Simulation summary

dysprosium cobalt germanide Dy3CoGe3 in C2/m by r²SCAN => average volume per atom 20.5 A^3/atom
Laves phase CsBi2 in Fd-3m by r2SCAN+rVV10 => average volume per atom 37.9 A^3/atom
intermetallic CaMgAl in Imma by r2SCAN+rVV10 => average volume per atom 24.1 A^3/atom
MgTe2O5 in Pbcn by r²SCAN => average volume per atom 14.6 A^3/atom; vs measured: volume = 14.44 Å³/atom (295 K, diffraction)
CuTe2I in P21/c by r2SCAN+rVV10 => average volume per atom 31.5 A^3/atom; vs measured: volume = 30.99 Å³/atom (diffraction)
HfPt2Zn in Pmmn by r²SCAN => average volume per atom 16.0 A^3/atom
intermetallic Sr2Pt5Cu5 in Cmmm by r²SCAN => average volume per atom 17.2 A^3/atom
titanium vanadium nitride TiVN2 in P4/mmm by r²SCAN => average volume per atom 9.3 A^3/atom